Simulation summary

Task: estimate the RPBE result for PbSi5Ge6 (P3m1, #156).
Answer: density of states within about 0.4 eV of the Fermi level 0.115 states/eV per atom

Q: What does DFT-PBEsol give for ReO3-type ScF3?
A: The volume is 16.2 Å³/atom.
When it is measured, the volume is 16.15 Å³/atom (300 K, diffraction).

Task: estimate the rVV10 result for PbSiP2 (R3m, #160) (at 4 GPa).
Answer: change in volume -9.703 %

Task: estimate the DFT-PBEsol result for Pb3Zr2O7 (I4/mmm, #139).
Answer: calculated band gap 2.02 eV

Task: estimate the DFT-PBEsol result for Ti2TaNbRu4 (P4/mmm, #123) (+1% biaxial strain in the (001) plane).
Answer: strain normal to the (001) plane -1.152 %

Task: estimate the MACE-MPA-0 (machine-learned potential) result for LaTiPb (P63/mmc, #194).
Answer: volume 25.8 Å³/atom

Task: estimate the PBE0@PBE result for SnSSe (P-3m1, #164) (-1.6% biaxial strain in the (0001) plane).
Answer: calculated band gap 2.03 eV
As measured, SnSSe (alloy, P-3m1) has a band gap of 1.59 eV (nanostructure, diffuse reflectance).

Q: What does SevenNet-0 (machine-learned potential) give for Hf5TaN6 (Amm2, #38) (-1.6% biaxial strain in the (001) plane)?
A: The volume is 11.4 Å³/atom.

Q: What does DFT-r2SCAN give for MnInO3 (R3) (at 4 GPa)?
A: The largest spin moment on one atom is 3.937 μB.
As measured, MnInO3 (P63cm) has an ordered moment of 3.25 μB (for Mn, at 1.5 K, by neutron diffraction, on a powder).

Q: What does SevenNet-l3i5 (machine-learned potential) give for Pb2ScNbO6 (P4/mmm) (remark: without LO-TO splitting)?
A: The highest zone-center phonon is 713 cm-1.

Task: estimate the PBE+U result for TiVO4 (Pmn21, #31).
Answer: largest spin moment on one atom 1.000 μB

Q: What does DFT-r2SCAN give for SnSb (Fm-3m) (on the lattice of SnAs)?
A: The density of states within about 0.2 eV of the Fermi level is 0.283 states/eV per atom and the mean Fermi velocity is 17.36 10⁵ m/s.

Task: estimate the rSCAN result for AlB2-type LuB2 (P6/mmm) (-1.5% biaxial strain in the (0001) plane).
Answer: density of states within about 0.2 eV of the Fermi level 0.270 states/eV per atom and mean Fermi velocity 7.257 10⁵ m/s

Q: What does GW (G₀W₀@PBE) give for GaBP2 (P-4m2)?
A: The calculated smallest direct gap is 1.486 eV.

Q: What does PBE+D3(BJ) give for ordered MoS0.75Se1.25 (Pm, #6) (+0.5% uniaxial strain along [100])?
A: The volume is 18.9 Å³/atom.

Task: estimate the DFT (LDA) result for Li3Ni2SbO6 (C2/m).
Answer: formation energy -1.75 eV/atom

Task: estimate the DFT-PBEsol result for wurtzite AlN (P63mc) (on the lattice of GaN).
Answer: calculated band gap 3.46 eV
Experiment gives unstrained AlN (P63mc) a band gap of 6.02 eV (298 K, direct).

Task: estimate the DFT-r2SCAN result for inverse perovskite La3InN (-3% biaxial strain in the (001) plane).
Answer: volume 26.0 Å³/atom
In the lab, unstrained La3InN (Pm-3m) shows a volume of 26.96 Å³/atom (diffraction).

Q: What does DFT-PBE give for Sc2LaAlO6 (R3, #146)?
A: The volume is 12.3 Å³/atom.

Q: What does DFT-r2SCAN give for an atomically thin sheet of SnBiSbTe4 (remark: doubtful)?
A: The ionization potential is 5.19 eV.

Q: What does DFT (LDA) give for zinc-blende HfN (remark: doubtful: it includes the strain energy of another functional's geometry)?
A: The formation energy is -1.85 eV/atom.
In experiments on HfN (Fm-3m), the formation enthalpy is -374 kJ/mol (298 K).

Task: estimate the DFT-PBE result for KTi2TaO6 (P4mm, #99) (remark: not the ground state).
Answer: lattice constant a 3.822 Å, lattice constant c 9.800 Å, density 4.775 g/cm³, mean distance to the nearest neighbour 1.991 Å, shortest distance from K to its first shell of neighbours 2.828 Å and longest distance from K to its first shell of neighbours 2.885 Å

Q: What does DFT-PBE give for Mo2CoNi (Pmmm, #47)?
A: The formation energy is 0.01 eV/atom.

Task: estimate the DFT-PBE result for ScSi2NbO8 (I-4m2, #119).
Answer: lowest optical phonon at the zone centre (negative if imaginary) 139.1 cm⁻¹, mean electronic relative permittivity 4.703, long-wavelength refractive index (mean over directions) 2.169 and birefringence (extraordinary less ordinary index) 0.069

Q: What does PET-OMAD-S (machine-learned potential) give for ordered Ga0.25Al0.75N (Pm, #6) (+3.6% uniaxial strain along [100])?
A: The volume is 10.9 Å³/atom.

Task: estimate the DFT-PBE result for Pr2LaMn5Ge (Imma).
Answer: formation energy 0.18 eV/atom

Task: estimate the DFT (LDA) result for ordered GeS0.25Se0.75 (Pm, #6) (+3.6% biaxial strain in the (001) plane, other dimensions held).
Answer: calculated smallest direct gap 0.938 eV

Task: estimate the PET-OMat-S (machine-learned potential) result for CuPt-ordered In0.5Ga0.5Sb (+2% biaxial strain in the (0001) plane).
Answer: lowest optical phonon at the zone centre (negative if imaginary) 32.30 cm⁻¹

Task: estimate the B3PW91 result for HfSSe (P-3m1, #164) (at 8 GPa) (remark: doubtful: the step to a band edge, which was taken from another method's bands, may not hold here).
Answer: calculated band gap 0.77 eV

Q: What does DFT-PBEsol give for Sc2AlBiO6 (R3, #146) (-1% biaxial strain in the (0001) plane)?
A: The energy relative to the unstrained cell is 2.669 meV/atom and the mean in-plane stress, positive in tension is -3.665 GPa.

Q: What does DFT-r2SCAN give for Nb (at 2 GPa)?
A: The density of states within about 0.2 eV of the Fermi level is 1.454 states/eV per atom and the mean Fermi velocity is 5.826 10⁵ m/s.

Q: What does DFT-r2SCAN give for rock-salt PbTe (-2.4% uniaxial strain along [001]) (remark: without LO-TO splitting)?
A: The highest zone-center phonon is 62 cm-1.
In experiments on unstrained PbTe (rocksalt, Fm-3m), the highest zone-centre phonon is 25.81 cm⁻¹ (single crystal, 100 K, inelastic neutron scattering).